DFT results

With r²SCAN, we obtain for Ba3In2O6 (I4/mmm) (+1% biaxial strain in the (110) plane) an average volume per atom of 17.6 Å^3/atom. As measured, unstrained Ba3In2O6 (I4/mmm) has a volume of 17.33 Å³/atom (diffraction).

Calculations on Sr3Al2SnGe (Imm2) with BLYP yield an average volume per atom of 31.9 Å^3/atom.